Computed values

At the HSE06@PBE level, a neutral Se vacancy (3-fold site) in a sheet of Sb2Se2Te (under -1.5% of biaxial strain in its plane, 35-atom cell) shows a computed largest gap near E<sub>F</sub> of 0.796 eV and a computed HOMO-LUMO gap of 0.796 eV.

At the DFT-PBE level, the copper tin sulfide Cu<sub>2</sub>SnS<sub>3</sub> in Cc shows a computed largest gap near E<sub>F</sub> of 0.441 eV and a computed HOMO-LUMO gap of 0.062 eV.

According to DFT-HSE06, SiGe<sub>2</sub>N<sub>4</sub> in P2<sub>1</sub>/m has a computed largest gap near E<sub>F</sub> of 4.341 eV and a computed HOMO-LUMO gap of 4.341 eV.

At the HSE06@PBE level, neutral B<sub>N</sub> in BN in Cmc2<sub>1</sub> (under -3% of biaxial strain in the (10-10) plane, 32-atom cell) shows a computed largest gap near E<sub>F</sub> of 3.136 eV and a computed HOMO-LUMO gap of 1.815 eV. When undoped BN (phase not stated) is measured, the band gap is 6.4 eV (300 K, indirect).

At the HSE06@PBE level, the cesium iodide CsI in Fm-3m shows a computed largest gap near E<sub>F</sub> of 4.933 eV and a computed HOMO-LUMO gap of 4.933 eV. As measured, CsI (phase not stated) has a band gap of 6.2 eV (Tl-activated, approximate).

According to DFT-r2SCAN, the lanthanum aluminum tantalum oxide LaAlTa<sub>2</sub>O<sub>8</sub> in C2 has a computed largest gap near E<sub>F</sub> of 3.928 eV and a computed HOMO-LUMO gap of 3.928 eV.

According to r²SCAN+rVV10, Ce<sub>Sn</sub> in SnGeSiN<sub>4</sub> in P2<sub>1</sub>/m (1 in 4) has a computed largest gap near E<sub>F</sub> of 1.343 eV and a computed HOMO-LUMO gap of 1.343 eV.

According to r²SCAN+D3(BJ), a neutral La-on-Y antisite in LaYO3 in R32 (40-atom cell) has a computed largest gap near E<sub>F</sub> of 4.406 eV and a computed HOMO-LUMO gap of 4.406 eV.

According to HSE06@PBE, the gallium aluminum phosphide GaAl<sub>5</sub>P<sub>6</sub> in Pm has a computed largest gap near E<sub>F</sub> of 2.280 eV and a computed HOMO-LUMO gap of 2.280 eV.

At the HSE06@PBE level, neutral Vac<sub>O</sub> (next to 6 Mg) in magnesium zinc oxide Mg<sub>5</sub>ZnO<sub>6</sub> in C2/m (24-atom cell) shows a computed largest gap near E<sub>F</sub> of 2.271 eV and a computed HOMO-LUMO gap of 2.271 eV.

According to HSE06@PBE, Ga<sub>3</sub>Al<sub>3</sub>P<sub>4</sub>Sb<sub>2</sub> in Pmm2 has a computed largest gap near E<sub>F</sub> of 1.352 eV and a computed HOMO-LUMO gap of 1.352 eV.

According to DFT-HSE06, In<sub>Zn</sub> (next to 3 S and 1 Se) in CdZn<sub>2</sub>S<sub>2</sub>Se in P3m1 (1 in 8) has a computed largest gap near E<sub>F</sub> of 1.540 eV and a computed HOMO-LUMO gap of 0.000 eV.

According to DFT-HSE06, ordered Mg<sub>0.5</sub>Zn<sub>0.5</sub>O in P3m1 has a computed largest gap near E<sub>F</sub> of 3.538 eV and a computed HOMO-LUMO gap of 3.538 eV. Experiment gives Mg0.5Zn0.5O (alloy, P63mc) a band gap of 4.5 eV (film).

According to DFT-PBE, ordered WSe<sub>1.25</sub>Te<sub>0.75</sub> in Cm has a computed largest gap near E<sub>F</sub> of 0.839 eV and a computed HOMO-LUMO gap of 0.839 eV.

At the DFT-r2SCAN level, Sb substituting for Sn in Ba2ZrSnO6 in Fm-3m (1 in 4) shows a computed largest gap near E<sub>F</sub> of 2.517 eV and a computed HOMO-LUMO gap of 0.000 eV. In the lab, undoped BaZr0.5Sn0.5O3 (alloy, Pm-3m) shows a band gap of 4.2 eV (UV-vis diffuse reflectance at room temperature).

At the PBE0 level, Te<sub>I</sub> (next to 2 Cd) in ordered Cd<sub>0.5</sub>Hg<sub>0.5</sub>I<sub>2</sub> in P-4m2 (1 in 16) (remark: doubtful) shows a computed largest gap near E<sub>F</sub> of 1.872 eV.

At the revTPSS level, neutral H<sub>i</sub> in MnPS<sub>3</sub> in C2/m (30-atom cell) shows a computed largest gap near E<sub>F</sub> of 0.865 eV and a computed HOMO-LUMO gap of 0.000 eV. When undoped MnPS3 (monoclinic, C2/m) is measured, the band gap is 3.0 eV.

At the DFT (LDA) level, ordered Ge<sub>0.5</sub>Si<sub>0.5</sub>O<sub>2</sub> in C222<sub>1</sub> shows a computed largest gap near E<sub>F</sub> of 4.354 eV and a computed HOMO-LUMO gap of 4.354 eV.

According to DFT-HSE06, a neutral Br vacancy in VBrCl in Cm (36-atom cell) (remark: doubtful) has a computed largest gap near E<sub>F</sub> of 2.076 eV.

According to HSE03, neutral Ca<sub>Sr</sub> in SrCaPBr in P4/mmm (32-atom cell) has a computed largest gap near E<sub>F</sub> of 0.311 eV and a computed HOMO-LUMO gap of 0.311 eV.

According to DFT-r2SCAN, neutral Vac<sub>Na</sub> in NaPF<sub>6</sub> in R-3 (32-atom cell) has a computed largest gap near E<sub>F</sub> of 8.223 eV and a computed HOMO-LUMO gap of 0.000 eV.

According to DFT-PBE, ordered Ga<sub>0.5</sub>Al<sub>0.5</sub>As<sub>0.5</sub>Sb<sub>0.5</sub> in R3m has a computed largest gap near E<sub>F</sub> of 0.403 eV and a computed HOMO-LUMO gap of 0.403 eV.

At the rVV10 level, neutral Vac<sub>Th</sub> in ThTe<sub>2</sub>I<sub>2</sub> in C2/m (30-atom cell) shows a computed largest gap near E<sub>F</sub> of 0.608 eV and a computed HOMO-LUMO gap of 0.118 eV.

At the PBE0 level, neutral Vac<sub>Se</sub> (2-fold site) in orthorhombic Sb<sub>2</sub>Se<sub>3</sub> (40-atom cell) shows a computed largest gap near E<sub>F</sub> of 1.160 eV and a computed HOMO-LUMO gap of 1.160 eV. Experimentally, undoped Sb2Se3 (Pnma) has a band gap of 1.2 eV (300 K).

At the PBE0 level, In<sub>2</sub>Ga<sub>3</sub>AsN<sub>4</sub> in P1 shows a computed largest gap near E<sub>F</sub> of 1.859 eV and a computed HOMO-LUMO gap of 1.859 eV.

At the DFT-PBE level, neutral Vac<sub>Cl</sub> in cesium silver chromium chloride Cs<sub>2</sub>AgCrCl<sub>6</sub> in P-3m1 (30-atom cell) shows a computed largest gap near E<sub>F</sub> of 0.542 eV and a computed HOMO-LUMO gap of 0.462 eV.

At the DFT-PBE level, Bi substituting for Si in β-Si3N4 in P63/m (1 in 12) shows a computed largest gap near E<sub>F</sub> of 1.693 eV and a computed HOMO-LUMO gap of 0.000 eV. Measurements on undoped Si3N4 (amorphous) find a band gap of 5.0 eV (stoichiometric).

According to PBE+D3, neutral Vac<sub>O</sub> in TeO<sub>2</sub> in P4<sub>3</sub>2<sub>1</sub>2 (24-atom cell) has a computed largest gap near E<sub>F</sub> of 1.313 eV and a computed HOMO-LUMO gap of 1.313 eV. Experiment gives undoped TeO2 (α, P41212) an optical gap of 3.75 eV.

At the HSE06@PBE level, ordered AlAs<sub>0.5</sub>Sb<sub>0.5</sub> in R3m shows a computed largest gap near E<sub>F</sub> of 1.072 eV and a computed HOMO-LUMO gap of 1.072 eV.

At the PBE+D3(BJ) level, Bi<sub>Mo</sub> in ordered W<sub>0.5</sub>Mo<sub>0.5</sub>SSe in P-6m2 (1 in 4) shows a computed largest gap near E<sub>F</sub> of 0.386 eV and a computed HOMO-LUMO gap of 0.000 eV. Measurements on W0.5Mo0.5SSe (alloy, P63/mmc) find an optical gap of 1.74 eV (nanostructure, UV-Vis absorbance).

According to DFT-PBE, a neutral Hf vacancy in rutile HfO2 in P42/mnm (24-atom cell) has a computed largest gap near E<sub>F</sub> of 3.697 eV and a computed HOMO-LUMO gap of 0.000 eV. Measurements on undoped HfO2 (monoclinic, P21/c) find a band gap of 5.7 eV.

According to revPBE, Te substituting for Br in vacancy-ordered double perovskite Rb2SnBr6 in Fm-3m (4.17% Te) has a computed largest gap near E<sub>F</sub> of 0.455 eV and a computed HOMO-LUMO gap of 0.000 eV.